Relaxed structures from a DFT study of Nb on Cd's site in CdSe (P63mc)

They can include metastable forms and reference structures, such as a clean host or a free molecule. Learned potentials proposed many of the starting structures, and made any amorphous part.

A periodic cell (Cd23NbSe24, charge +3), relaxed in r2SCAN+rVV10:
48
Lattice="8.6326 0 -7.0431 -4.3163 7.476 -7.0431 4.3163 7.476 7.0431" pbc="T T T"
Cd 2.07 8.659 -10.545
Se 4.303 4.979 -7.936
Se 2.159 8.726 -7.936
Se 6.473 8.741 -7.931
Cd 4.22 2.553 -6.981
Cd 2.159 6.237 -7.016
Cd 6.363 6.282 -7.018
Cd 4.312 9.976 -7.014
Cd 8.641 9.962 -7.009
Cd 6.482 13.594 -7.018
Se 8.643 2.477 -4.615
Se 4.314 2.512 -4.362
Se -2.169 6.219 -4.36
Se 2.154 6.249 -4.376
Se 6.466 6.236 -4.414
Se 0.011 9.976 -4.405
Se 4.314 9.974 -4.392
Se 8.62 9.957 -4.369
Se 6.479 13.701 -4.412
Cd 0.019 4.966 -3.639
Cd 4.309 5.019 -3.529
Cd 8.607 5.078 -3.505
Cd -2.041 8.673 -3.493
Cd 2.171 8.735 -3.512
Cd 6.455 8.729 -3.518
Cd 8.614 12.443 -3.525
Cd 0.028 12.45 -3.512
Cd 4.328 12.451 -3.512
Se 4.32 4.998 -0.897
Se 8.621 4.984 -0.895
Se 2.14 8.702 -0.875
Se 6.495 8.702 -0.879
Se 0.005 12.45 -0.881
Se 4.33 12.48 -0.875
Se 1.988 1.34 -0.804
Se 0.004 4.795 -0.814
Se 10.942 8.823 -0.798
Nb -0.002 2.496 -0.007
Cd 4.409 2.57 0.034
Cd 6.471 6.231 0.031
Cd 4.321 9.964 -0.048
Cd 2.261 6.274 0.068
Cd 2.156 13.587 0.063
Se 4.315 9.954 2.618
Se 2.17 6.203 2.685
Se 6.486 6.215 2.672
Cd 2.155 8.724 3.41
Cd 6.463 8.708 3.408

A periodic cell (Cd23NbSe24, charge +1, atomic moments summing to 1.5 μB), relaxed in r2SCAN+rVV10:
48
Lattice="8.6326 0 -7.0431 -4.3163 7.476 -7.0431 4.3163 7.476 7.0431" pbc="T T T"
Cd 2.148 8.709 -10.566
Se 4.301 4.978 -7.918
Se 2.158 8.725 -7.931
Se 6.465 8.725 -7.935
Cd 4.287 2.507 -7.009
Cd 2.152 6.235 -7.03
Cd 6.435 6.243 -7.045
Cd 4.314 9.97 -7.023
Cd 8.631 9.951 -7.03
Cd 6.476 13.666 -7.041
Se 8.634 2.496 -4.5
Se 4.315 2.498 -4.369
Se -2.156 6.225 -4.367
Se 2.155 6.24 -4.386
Se 6.472 6.237 -4.41
Se 0.008 9.972 -4.401
Se 4.319 9.976 -4.388
Se 8.631 9.961 -4.386
Se 6.482 13.709 -4.406
Cd 0.014 4.975 -3.544
Cd 4.316 5.001 -3.525
Cd 8.623 5.013 -3.525
Cd -2.133 8.72 -3.529
Cd 2.166 8.729 -3.515
Cd 6.47 8.724 -3.517
Cd 0.018 12.453 -3.511
Cd 4.327 12.466 -3.517
Cd 8.625 12.451 -3.518
Se 4.318 4.985 -0.882
Se 8.628 4.981 -0.889
Se 2.15 8.702 -0.87
Se 6.488 8.709 -0.874
Se 0.002 12.444 -0.869
Se 4.309 12.473 -0.873
Se 2.093 1.274 -0.836
Se 0.002 4.913 -0.843
Se 10.836 8.753 -0.85
Nb -0.012 2.488 -0.029
Cd 4.343 2.511 0.007
Cd 2.195 6.235 0.036
Cd 6.472 6.225 0.016
Cd 4.32 9.965 -0.03
Cd 2.15 13.665 0.037
Se 4.323 9.967 2.629
Se 2.169 6.227 2.673
Se 6.482 6.23 2.66
Cd 2.165 8.733 3.489
Cd 6.47 8.718 3.504

A periodic cell (Cd23NbSe24, charge -1), relaxed in r2SCAN+rVV10:
48
Lattice="8.6326 0 -7.0431 -4.3163 7.476 -7.0431 4.3163 7.476 7.0431" pbc="T T T"
Cd 6.427 8.766 -10.616
Se 2.183 8.722 -7.957
Se 6.472 8.717 -7.964
Se 4.297 4.962 -7.93
Cd 6.428 6.245 -7.062
Cd 0.023 9.937 -7.058
Cd 6.467 13.654 -7.056
Cd 4.314 2.477 -7.008
Cd -2.148 6.235 -7.031
Cd 2.156 6.245 -7.045
Cd 4.327 9.955 -7.024
Cd 8.618 9.954 -7.05
Se 8.638 2.533 -4.668
Se 4.327 2.494 -4.365
Se -2.171 6.243 -4.389
Se 2.167 6.246 -4.398
Se 6.47 6.234 -4.423
Se 0.004 9.961 -4.406
Se 4.317 9.974 -4.39
Se 8.624 9.968 -4.403
Se 6.476 13.726 -4.415
Cd 6.543 1.287 -3.563
Cd 8.619 4.977 -3.562
Cd 0.003 5.006 -3.55
Cd 4.317 4.996 -3.509
Cd 2.157 8.731 -3.5
Cd 6.47 8.72 -3.523
Cd 0.021 12.443 -3.527
Cd 4.343 12.464 -3.508
Cd 8.62 12.464 -3.531
Se 2.069 1.3 -0.869
Se -0.005 4.927 -0.865
Se 4.31 4.966 -0.865
Se 8.624 4.959 -0.92
Se 2.148 8.698 -0.86
Se 6.496 8.694 -0.884
Se 10.854 8.73 -0.859
Se 0.019 12.451 -0.881
Se 4.314 12.456 -0.869
Nb -0.027 2.515 -0.15
Cd 2.164 6.22 0.043
Cd 6.472 6.206 0.002
Cd 4.329 9.943 -0.018
Se 6.494 6.22 2.65
Se 4.321 9.976 2.638
Se 2.167 6.241 2.69
Cd 2.154 8.749 3.514
Cd 6.479 8.716 3.502

A periodic cell (Cd23NbSe24, charge -1, atomic moments summing to 1.5 μB), relaxed in r2SCAN+rVV10:
48
Lattice="8.6326 0 -7.0431 -4.3163 7.476 -7.0431 4.3163 7.476 7.0431" pbc="T T T"
Cd 4.311 4.984 -10.552
Cd 6.451 8.757 -10.592
Se 6.456 8.75 -7.956
Se 4.301 4.967 -7.91
Se 2.168 8.72 -7.943
Cd 4.292 2.488 -7.01
Cd 2.151 6.234 -7.036
Cd 6.413 6.279 -7.041
Cd 0.034 9.962 -7.036
Cd 4.31 9.98 -7.018
Cd 8.621 9.956 -7.03
Cd 6.464 13.684 -7.048
Se 8.616 2.497 -4.602
Se 4.321 2.502 -4.37
Se -2.163 6.244 -4.37
Se 2.157 6.24 -4.388
Se 6.478 6.232 -4.406
Se 0.003 9.971 -4.398
Se 4.316 9.969 -4.382
Se 8.637 9.965 -4.38
Se 6.485 13.711 -4.407
Cd 6.489 1.249 -3.539
Cd 0.004 4.999 -3.524
Cd 4.321 5.005 -3.509
Cd 8.623 4.963 -3.533
Cd 2.158 8.728 -3.5
Cd 6.472 8.72 -3.51
Cd 0.02 12.456 -3.508
Cd 4.336 12.461 -3.51
Se 2.135 1.222 -0.854
Se 4.282 4.971 -0.864
Se 8.623 4.982 -0.897
Se 2.142 8.697 -0.858
Se 6.488 8.689 -0.868
Se -0.002 12.449 -0.866
Se 4.327 12.44 -0.87
Se -0.03 4.962 -0.838
Se 10.864 8.772 -0.824
Nb 0.049 2.511 -0.125
Cd 6.458 6.198 0.011
Cd 4.323 9.943 -0.009
Cd 2.17 13.639 0.032
Cd 2.162 6.236 0.065
Se 2.163 6.238 2.704
Se 6.49 6.223 2.658
Se 4.33 9.979 2.652
Cd 2.168 8.743 3.533
Cd 6.482 8.71 3.507

A periodic cell (Cd23NbSe24, charge +2, atomic moments summing to 0.8 μB), relaxed in r2SCAN+rVV10 with forces of up to 0.13 eV/Å left:
48
Lattice="8.6326 0 -7.0431 -4.3163 7.476 -7.0431 4.3163 7.476 7.0431" pbc="T T T"
Cd 2.135 8.688 -10.562
Se 4.294 4.98 -7.92
Se 2.153 8.729 -7.932
Se 6.461 8.728 -7.928
Cd 4.262 2.533 -6.978
Cd 2.147 6.24 -7.017
Cd 6.399 6.253 -7.024
Cd 4.307 9.98 -7.018
Cd 8.627 9.955 -7.01
Cd 6.477 13.641 -7.023
Se 8.642 2.486 -4.566
Se -2.158 6.217 -4.351
Se 2.151 6.242 -4.376
Se 6.47 6.233 -4.403
Se 0.012 9.975 -4.406
Se 4.318 9.973 -4.387
Se 8.632 9.956 -4.371
Se 6.477 13.703 -4.406
Se 4.319 2.499 -4.347
Cd 0.023 4.962 -3.573
Cd 4.312 5.01 -3.522
Cd 8.624 5.04 -3.517
Cd -2.076 8.696 -3.503
Cd 2.17 8.73 -3.511
Cd 6.466 8.726 -3.514
Cd 8.618 12.447 -3.517
Cd 0.018 12.452 -3.505
Cd 4.327 12.456 -3.505
Se 4.321 4.996 -0.883
Se 8.623 4.994 -0.89
Se 2.135 8.697 -0.87
Se 6.497 8.711 -0.869
Se -0.004 12.447 -0.869
Se 4.312 12.474 -0.864
Se 2.029 1.297 -0.786
Se -0.024 4.837 -0.818
Se 10.912 8.821 -0.824
Nb 0.006 2.497 -0.006
Cd 4.363 2.54 0.016
Cd 6.47 6.237 0.039
Cd 4.317 9.96 -0.038
Cd 2.226 6.25 0.055
Cd 2.143 13.628 0.061
Se 4.317 9.959 2.626
Se 2.169 6.218 2.678
Se 6.482 6.226 2.682
Cd 2.165 8.728 3.478
Cd 6.463 8.722 3.465

A periodic cell (Cd47NbSe48, charge +3), relaxed in r2SCAN+rVV10:
96
Lattice="0 0 14.0861 12.9489 7.476 0 0 14.9521 0" pbc="T T T"
Cd 4.431 2.567 0.045
Cd 6.483 6.235 0.026
Cd 4.316 9.966 0.008
Cd 6.467 13.707 0.027
Cd 10.667 13.764 0.046
Cd 8.633 17.443 0.002
Cd 12.945 17.434 0.026
Cd 10.8 21.049 0.045
Cd 2.276 6.289 0.058
Cd 8.525 10.04 0.058
Cd 2.152 13.568 0.059
Se 0.004 2.487 2.414
Se 4.317 9.965 2.64
Se 8.637 17.441 2.635
Se 4.328 2.51 2.652
Se 2.172 6.221 2.663
Se 6.481 6.231 2.654
Se 0.001 9.959 2.654
Se 8.631 9.985 2.662
Se 2.147 13.692 2.664
Se 6.468 13.707 2.655
Se 10.77 13.698 2.653
Se 10.807 21.164 2.652
Cd 2.163 8.742 3.547
Cd 6.453 8.713 3.547
Cd 4.335 12.44 3.55
Cd 6.501 16.19 3.546
Cd 10.787 16.216 3.545
Cd 8.618 19.917 3.543
Cd 4.345 4.999 3.569
Cd 10.683 8.651 3.558
Cd 0 12.425 3.57
Cd 8.603 12.476 3.571
Cd 12.94 12.582 3.557
Cd 2.282 16.134 3.562
Se 2.153 1.248 6.166
Se 0 4.967 6.162
Se 4.319 4.98 6.195
Se 2.161 8.714 6.177
Se 6.477 8.722 6.177
Se 10.801 8.722 6.164
Se 0.001 12.456 6.196
Se 4.314 12.455 6.179
Se 8.634 12.458 6.197
Se 6.472 16.198 6.175
Se 10.791 16.188 6.175
Se 8.639 19.933 6.174
Cd 0.002 2.486 7.023
Cd 2.166 6.232 7.036
Cd 6.485 6.231 7.037
Cd 0.001 9.955 7.037
Cd 4.317 9.963 7.046
Cd 8.625 9.967 7.038
Cd 2.163 13.692 7.04
Cd 6.468 13.708 7.039
Cd 10.788 13.709 7.045
Cd 4.329 17.444 7.046
Cd 8.635 17.44 7.037
Cd 10.789 21.169 7.043
Se 0.002 2.485 9.686
Se 2.168 6.234 9.7
Se 6.486 6.231 9.678
Se 0.003 9.954 9.678
Se 4.317 9.963 9.691
Se 8.623 9.967 9.702
Se 2.164 13.69 9.703
Se 6.469 13.708 9.68
Se 10.793 13.704 9.707
Se 4.324 17.441 9.709
Se 8.635 17.439 9.682
Se 10.791 21.17 9.706
Cd 0.01 4.991 10.433
Cd 10.774 8.711 10.427
Cd 2.171 16.18 10.432
Cd 4.339 4.993 10.516
Cd 2.16 8.735 10.548
Cd 6.458 8.71 10.546
Cd 0.002 12.43 10.518
Cd 4.335 12.444 10.545
Cd 8.615 12.469 10.516
Cd 6.492 16.188 10.542
Cd 10.79 16.21 10.537
Cd 8.619 19.919 10.54
Se 4.319 4.989 13.171
Se 8.63 4.997 13.193
Se 2.143 8.716 13.2
Se 6.488 8.715 13.198
Se 0.004 12.453 13.172
Se 4.318 12.472 13.197
Se 8.625 12.459 13.17
Se 6.465 16.184 13.195
Se 10.803 16.189 13.191
Se 1.996 1.334 13.286
Se 10.957 8.818 13.276
Se 12.947 12.269 13.285
Nb 0.003 2.491 14.072

A periodic cell (Cd47NbSe48, charge +1, atomic moments summing to 1.5 μB), relaxed in r2SCAN+rVV10:
96
Lattice="0 0 14.0861 12.9489 7.476 0 0 14.9521 0" pbc="T T T"
Cd 4.345 2.513 0.019
Cd 2.195 6.237 0.03
Cd 6.478 6.23 0.015
Cd 4.315 9.964 0.008
Cd 8.605 9.987 0.029
Cd 2.148 13.664 0.03
Cd 6.468 13.704 0.016
Cd 10.751 13.715 0.015
Cd 8.63 17.441 0.003
Cd 12.947 17.434 0.015
Cd 10.796 21.141 0.017
Se 0.001 2.493 2.531
Se 4.317 9.967 2.649
Se 8.633 17.444 2.645
Se 4.323 2.498 2.654
Se 2.167 6.229 2.662
Se 6.477 6.23 2.654
Se 0 9.965 2.655
Se 8.63 9.973 2.662
Se 2.154 13.698 2.663
Se 6.473 13.706 2.655
Se 10.782 13.706 2.651
Se 10.795 21.175 2.652
Cd 4.329 4.988 3.545
Cd 2.161 8.73 3.537
Cd 6.467 8.718 3.537
Cd 10.773 8.707 3.521
Cd 4.323 12.453 3.538
Cd 8.624 12.466 3.544
Cd 12.945 12.487 3.52
Cd 2.182 16.188 3.518
Cd 6.483 16.196 3.534
Cd 10.788 16.203 3.533
Cd 8.63 19.931 3.532
Cd 12.946 19.923 3.545
Se 2.153 1.249 6.155
Se 0.001 4.975 6.157
Se 4.319 4.981 6.184
Se 2.161 8.718 6.177
Se 6.477 8.723 6.177
Se 10.8 8.725 6.157
Se 0 12.458 6.184
Se 4.314 12.459 6.179
Se 8.634 12.46 6.183
Se 6.473 16.199 6.175
Se 10.791 16.193 6.174
Se 8.638 19.936 6.173
Cd 0.003 2.491 7.038
Cd 2.158 6.227 7.043
Cd 6.48 6.23 7.045
Cd 10.792 6.232 7.046
Cd 0.001 9.963 7.045
Cd 8.636 9.966 7.041
Cd 2.159 13.709 7.043
Cd 6.473 13.706 7.046
Cd 10.795 13.703 7.048
Cd 4.315 17.44 7.047
Cd 8.634 17.443 7.043
Cd 4.317 9.966 7.052
Se 0.004 2.49 9.688
Se 2.159 6.229 9.695
Se 6.477 6.229 9.69
Se 10.791 6.232 9.697
Se 0.002 9.964 9.69
Se 4.317 9.966 9.699
Se 8.633 9.963 9.693
Se 2.162 13.705 9.695
Se 6.474 13.704 9.69
Se 10.797 13.701 9.698
Se 4.315 17.439 9.699
Se 8.634 17.442 9.69
Cd 0.007 4.983 10.541
Cd 10.789 8.723 10.536
Cd 2.161 16.191 10.544
Cd 4.323 4.984 10.552
Cd 2.159 8.724 10.566
Cd 6.472 8.718 10.565
Cd 0.001 12.452 10.551
Cd 4.321 12.456 10.565
Cd 8.629 12.46 10.551
Cd 6.481 16.194 10.559
Cd 10.792 16.2 10.558
Cd 8.63 19.931 10.558
Se 2.095 1.277 13.249
Se 0.001 4.91 13.246
Se 4.322 4.985 13.201
Se 8.634 4.988 13.208
Se 2.154 8.709 13.215
Se 6.483 8.719 13.213
Se 10.851 8.755 13.243
Se 0 12.447 13.2
Se 4.309 12.463 13.214
Se 8.622 12.457 13.2
Se 6.465 16.193 13.209
Se 10.793 16.189 13.208
Nb 12.946 9.965 14.052

A periodic cell (Cd47NbSe48, charge +2, atomic moments summing to 0.8 μB), relaxed in r2SCAN+rVV10:
96
Lattice="0 0 14.0861 12.9489 7.476 0 0 14.9521 0" pbc="T T T"
Cd 4.384 2.54 0.028
Cd 6.475 6.231 0.023
Cd 2.231 6.254 0.036
Cd 4.317 9.956 0.005
Cd 2.142 13.612 0.043
Cd 6.469 13.701 0.028
Cd 10.709 13.73 0.045
Cd 8.636 17.447 0
Cd 12.939 17.435 0.025
Cd 10.8 21.105 0.035
Cd 8.572 10.014 0.053
Se 0.021 2.488 2.472
Se 4.325 9.962 2.643
Se 8.641 17.44 2.639
Se 4.334 2.504 2.651
Se 2.179 6.227 2.653
Se 6.484 6.23 2.656
Se 0.004 9.958 2.659
Se 8.643 9.973 2.671
Se 2.153 13.689 2.665
Se 6.475 13.703 2.662
Se 10.785 13.695 2.666
Se 10.803 21.169 2.652
Cd 0.015 5.047 3.532
Cd 2.169 8.734 3.539
Cd 6.472 8.716 3.542
Cd 10.761 8.683 3.527
Cd 4.331 12.442 3.545
Cd 2.252 16.152 3.545
Cd 6.498 16.191 3.539
Cd 10.791 16.203 3.542
Cd 8.628 19.922 3.537
Cd 4.341 4.992 3.558
Cd 0.001 12.433 3.562
Cd 8.619 12.466 3.565
Se 2.155 1.248 6.163
Se 0.005 4.967 6.155
Se 4.322 4.977 6.191
Se 2.167 8.713 6.175
Se 6.482 8.723 6.178
Se 10.808 8.723 6.153
Se 0.006 12.456 6.195
Se 4.316 12.455 6.182
Se 8.639 12.456 6.198
Se 6.475 16.198 6.176
Se 10.794 16.186 6.178
Se 8.644 19.932 6.172
Cd 0.003 2.488 7.039
Cd 2.163 6.226 7.042
Cd 6.488 6.23 7.038
Cd 0.005 9.955 7.041
Cd 8.64 9.96 7.047
Cd 6.473 13.705 7.044
Cd 8.638 17.439 7.043
Cd 10.794 21.18 7.046
Cd 4.322 9.962 7.052
Cd 2.165 13.701 7.055
Cd 10.799 13.701 7.055
Cd 4.324 17.438 7.056
Se 0.009 2.485 9.694
Se 2.166 6.233 9.7
Se 6.487 6.23 9.684
Se 0.005 9.955 9.686
Se 4.322 9.963 9.699
Se 8.64 9.955 9.705
Se 2.17 13.701 9.716
Se 6.476 13.701 9.689
Se 10.806 13.698 9.712
Se 4.325 17.434 9.716
Se 8.638 17.437 9.691
Se 10.792 21.175 9.701
Cd 0.02 4.982 10.505
Cd 4.335 4.99 10.529
Cd 10.795 8.709 10.506
Cd 0.003 12.439 10.533
Cd 8.629 12.457 10.535
Cd 2.168 16.19 10.504
Cd 2.163 8.73 10.562
Cd 6.472 8.713 10.561
Cd 4.335 12.447 10.568
Cd 6.495 16.184 10.561
Cd 10.795 16.202 10.557
Cd 8.628 19.923 10.552
Se 4.32 4.987 13.183
Se 8.635 5.003 13.205
Se 2.141 8.705 13.212
Se 6.493 8.715 13.212
Se 4.312 12.463 13.218
Se 8.621 12.456 13.189
Se 6.466 16.189 13.211
Se 10.796 16.182 13.208
Se 12.941 19.923 13.186
Se 2.057 1.288 13.3
Se 10.906 8.813 13.254
Se 12.917 12.32 13.265
Nb 0.013 2.486 14.065

A periodic cell (Cd23NbSe24, charge +3), relaxed in HSE06:
48
Lattice="8.6326 0 -7.0431 -4.3163 7.476 -7.0431 4.3163 7.476 7.0431" pbc="T T T"
Cd 2.057 8.645 -10.542
Se 4.299 4.981 -7.93
Se 2.158 8.721 -7.939
Se 6.468 8.737 -7.938
Nb 8.625 2.489 -7.049
Cd 4.201 2.563 -6.975
Cd 2.153 6.235 -7.015
Cd 6.348 6.291 -7.017
Cd 0.106 10.047 -7.008
Cd 4.31 9.971 -7.018
Cd 8.633 9.956 -7.01
Cd 6.476 13.57 -7.015
Se 8.642 2.485 -4.628
Se 4.319 2.518 -4.358
Se -2.169 6.221 -4.354
Se 6.464 6.238 -4.416
Se 2.157 6.254 -4.374
Se 0.017 9.982 -4.408
Se 4.32 9.976 -4.394
Se 8.623 9.959 -4.369
Se 6.484 13.7 -4.413
Cd 0.024 4.967 -3.658
Cd 4.31 5.024 -3.523
Cd 8.609 5.106 -3.504
Cd -2.023 8.673 -3.496
Cd 2.179 8.74 -3.509
Cd 6.458 8.729 -3.515
Cd 4.334 12.448 -3.509
Cd 8.614 12.439 -3.52
Cd 0.04 12.452 -3.507
Se 4.319 4.994 -0.89
Se 8.617 4.98 -0.899
Se 2.131 8.699 -0.869
Se 6.494 8.699 -0.874
Se 0.001 12.446 -0.876
Se 4.32 12.482 -0.868
Se 1.973 1.344 -0.8
Se -0.001 4.776 -0.805
Se 10.953 8.824 -0.798
Cd 4.316 9.96 -0.059
Cd 6.473 6.229 0.032
Cd 2.274 6.279 0.075
Cd 2.149 13.567 0.072
Se 4.317 9.96 2.613
Se 2.178 6.209 2.69
Se 6.496 6.22 2.674
Cd 2.16 8.731 3.389
Cd 6.465 8.712 3.387

A periodic cell (Cd23NbSe24, charge +2, net moment 1 μB), relaxed in HSE06:
48
Lattice="8.6326 0 -7.0431 -4.3163 7.476 -7.0431 4.3163 7.476 7.0431" pbc="T T T"
Cd 2.132 8.681 -10.562
Se 4.293 4.979 -7.915
Se 2.153 8.727 -7.936
Se 6.456 8.726 -7.93
Cd 4.251 2.537 -6.975
Cd 2.145 6.238 -7.02
Cd 6.387 6.26 -7.02
Cd 4.304 9.978 -7.017
Cd 8.622 9.951 -7.013
Cd 6.476 13.632 -7.021
Se 8.649 2.488 -4.559
Se -2.158 6.217 -4.35
Se 2.156 6.245 -4.377
Se 6.471 6.235 -4.402
Se 0.016 9.98 -4.407
Se 4.322 9.976 -4.386
Se 8.634 9.957 -4.371
Se 6.481 13.702 -4.405
Se 4.321 2.503 -4.345
Cd 0.027 4.964 -3.584
Cd 4.314 5.013 -3.519
Cd 8.627 5.051 -3.518
Cd -2.062 8.692 -3.503
Cd 2.173 8.734 -3.511
Cd 6.469 8.726 -3.511
Cd 8.619 12.443 -3.512
Cd 0.024 12.454 -3.504
Cd 4.328 12.457 -3.503
Se 4.316 4.995 -0.879
Se 8.623 4.992 -0.892
Se 2.131 8.697 -0.867
Se 6.495 8.711 -0.865
Se -0.008 12.444 -0.867
Se 4.307 12.474 -0.861
Se 2.034 1.29 -0.778
Se -0.038 4.838 -0.822
Se 10.898 8.822 -0.832
Nb 0 2.489 -0.01
Cd 4.371 2.542 0.015
Cd 6.47 6.235 0.035
Cd 4.314 9.958 -0.039
Cd 2.226 6.252 0.054
Cd 2.14 13.615 0.063
Se 4.322 9.962 2.627
Se 2.173 6.223 2.678
Se 6.486 6.232 2.68
Cd 2.17 8.732 3.466
Cd 6.465 8.722 3.461

A periodic cell (Cd23NbSe24, charge +1, net moment 2 μB), relaxed in HSE06:
48
Lattice="8.6326 0 -7.0431 -4.3163 7.476 -7.0431 4.3163 7.476 7.0431" pbc="T T T"
Cd 2.148 8.709 -10.566
Se 4.301 4.978 -7.918
Se 2.158 8.725 -7.931
Se 6.465 8.725 -7.935
Cd 4.287 2.507 -7.009
Cd 2.152 6.235 -7.03
Cd 6.435 6.243 -7.045
Cd 4.314 9.97 -7.023
Cd 8.631 9.951 -7.03
Cd 6.476 13.666 -7.041
Se 8.634 2.496 -4.5
Se 4.315 2.498 -4.369
Se -2.156 6.225 -4.367
Se 2.155 6.24 -4.386
Se 6.472 6.237 -4.41
Se 0.008 9.972 -4.401
Se 4.319 9.976 -4.388
Se 8.631 9.961 -4.386
Se 6.482 13.709 -4.406
Cd 0.014 4.975 -3.544
Cd 4.316 5.001 -3.525
Cd 8.623 5.013 -3.525
Cd -2.133 8.72 -3.529
Cd 2.166 8.729 -3.515
Cd 6.47 8.724 -3.517
Cd 0.018 12.453 -3.511
Cd 4.327 12.466 -3.517
Cd 8.625 12.451 -3.518
Se 4.318 4.985 -0.882
Se 8.628 4.981 -0.889
Se 2.15 8.702 -0.87
Se 6.488 8.709 -0.874
Se 0.002 12.444 -0.869
Se 4.309 12.473 -0.873
Se 2.093 1.274 -0.836
Se 0.002 4.913 -0.843
Se 10.836 8.753 -0.85
Nb -0.012 2.488 -0.029
Cd 4.343 2.511 0.007
Cd 2.195 6.235 0.036
Cd 6.472 6.225 0.016
Cd 4.32 9.965 -0.03
Cd 2.15 13.665 0.037
Se 4.323 9.967 2.629
Se 2.169 6.227 2.673
Se 6.482 6.23 2.66
Cd 2.165 8.733 3.489
Cd 6.47 8.718 3.504

A periodic cell (Cd23NbSe24, net moment 3 μB), relaxed in HSE06:
48
Lattice="8.6326 0 -7.0431 -4.3163 7.476 -7.0431 4.3163 7.476 7.0431" pbc="T T T"
Cd 4.317 4.985 -10.556
Cd 6.447 8.756 -10.599
Se 6.447 8.756 -7.952
Se 4.297 4.975 -7.91
Se 2.16 8.721 -7.943
Cd 4.316 2.486 -7.028
Cd 2.147 6.234 -7.04
Cd 6.408 6.284 -7.038
Cd 0.011 9.95 -7.045
Cd 8.616 9.949 -7.033
Cd 4.301 9.983 -7.034
Se 8.625 2.51 -4.552
Se 4.321 2.503 -4.383
Se -2.155 6.239 -4.372
Se 2.156 6.239 -4.389
Se 6.474 6.24 -4.396
Se 0.003 9.972 -4.401
Se 4.32 9.972 -4.389
Se 8.644 9.966 -4.383
Se 6.485 13.713 -4.405
Cd 6.497 1.257 -3.551
Cd 0.005 5 -3.499
Cd 4.321 4.999 -3.514
Cd 8.624 4.964 -3.538
Cd 2.16 8.729 -3.508
Cd 6.481 8.725 -3.508
Cd 10.799 8.729 -3.487
Cd 0.013 12.458 -3.509
Cd 4.334 12.465 -3.515
Se 2.173 1.155 -0.863
Se 4.282 4.969 -0.864
Se 8.624 4.99 -0.891
Se 2.147 8.706 -0.86
Se 6.482 8.701 -0.861
Se -0.01 12.443 -0.865
Se 4.331 12.424 -0.87
Se -0.062 5.009 -0.828
Se 10.857 8.766 -0.822
Nb 0.083 2.514 -0.12
Cd 2.145 6.23 0.04
Cd 6.456 6.204 0.002
Cd 10.785 6.232 -0.012
Cd 4.321 9.938 0.011
Cd 2.168 13.616 0.034
Se 6.483 6.222 2.649
Se 2.163 6.237 2.681
Se 4.327 9.977 2.677
Cd 6.491 8.708 3.515

A periodic cell (Cd23NbSe24, charge -1), relaxed in HSE06:
48
Lattice="8.6326 0 -7.0431 -4.3163 7.476 -7.0431 4.3163 7.476 7.0431" pbc="T T T"
Cd 6.427 8.766 -10.616
Se 2.183 8.722 -7.957
Se 6.472 8.717 -7.964
Se 4.297 4.962 -7.93
Cd 6.428 6.245 -7.062
Cd 0.023 9.937 -7.058
Cd 6.467 13.654 -7.056
Cd 4.314 2.477 -7.008
Cd -2.148 6.235 -7.031
Cd 2.156 6.245 -7.045
Cd 4.327 9.955 -7.024
Cd 8.618 9.954 -7.05
Se 8.638 2.533 -4.668
Se 4.327 2.494 -4.365
Se -2.171 6.243 -4.389
Se 2.167 6.246 -4.398
Se 6.47 6.234 -4.423
Se 0.004 9.961 -4.406
Se 4.317 9.974 -4.39
Se 8.624 9.968 -4.403
Se 6.476 13.726 -4.415
Cd 6.543 1.287 -3.563
Cd 8.619 4.977 -3.562
Cd 0.003 5.006 -3.55
Cd 4.317 4.996 -3.509
Cd 2.157 8.731 -3.5
Cd 6.47 8.72 -3.523
Cd 0.021 12.443 -3.527
Cd 4.343 12.464 -3.508
Cd 8.62 12.464 -3.531
Se 2.069 1.3 -0.869
Se -0.005 4.927 -0.865
Se 4.31 4.966 -0.865
Se 8.624 4.959 -0.92
Se 2.148 8.698 -0.86
Se 6.496 8.694 -0.884
Se 10.854 8.73 -0.859
Se 0.019 12.451 -0.881
Se 4.314 12.456 -0.869
Nb -0.027 2.515 -0.15
Cd 2.164 6.22 0.043
Cd 6.472 6.206 0.002
Cd 4.329 9.943 -0.018
Se 6.494 6.22 2.65
Se 4.321 9.976 2.638
Se 2.167 6.241 2.69
Cd 2.154 8.749 3.514
Cd 6.479 8.716 3.502

A periodic cell (Cd23NbSe24, charge -1, net moment 2 μB), relaxed in HSE06:
48
Lattice="8.6326 0 -7.0431 -4.3163 7.476 -7.0431 4.3163 7.476 7.0431" pbc="T T T"
Cd 4.321 4.986 -10.569
Se 2.162 8.716 -7.976
Se 6.427 8.771 -7.98
Se 4.287 4.967 -7.926
Cd 2.139 6.231 -7.058
Cd 0.012 9.931 -7.056
Cd 6.373 6.308 -7.042
Cd 8.605 9.938 -7.045
Cd 4.285 9.993 -7.042
Se 8.635 2.51 -4.638
Se 4.327 2.507 -4.397
Se -2.157 6.246 -4.389
Se 2.162 6.249 -4.407
Se 6.474 6.247 -4.402
Se 0.011 9.974 -4.413
Se 4.324 9.973 -4.402
Se 8.649 9.964 -4.392
Se 6.488 13.71 -4.422
Cd 6.516 1.266 -3.59
Cd 8.626 4.943 -3.572
Cd -2.195 8.771 -3.587
Cd 0.008 5.024 -3.511
Cd 4.322 5.004 -3.522
Cd 2.167 8.735 -3.514
Cd 6.482 8.733 -3.507
Cd 10.802 8.736 -3.477
Cd 0.021 12.464 -3.525
Cd 4.343 12.466 -3.521
Se 2.182 1.128 -0.873
Se 4.258 4.952 -0.874
Se 8.618 4.993 -0.922
Se 2.145 8.704 -0.866
Se 6.484 8.688 -0.863
Se -0.022 12.43 -0.882
Se 4.333 12.397 -0.878
Se -0.083 5.05 -0.844
Se 10.892 8.781 -0.818
Nb 0.123 2.553 -0.197
Cd 2.133 6.23 0.043
Cd 6.442 6.184 -0.017
Cd 10.777 6.241 -0.031
Cd 4.322 9.92 0.026
Cd 8.642 9.95 -0.001
Cd 2.163 13.585 0.018
Se 6.494 6.22 2.632
Se 2.165 6.245 2.684
Se 4.335 9.985 2.693
Cd 6.504 8.706 3.507
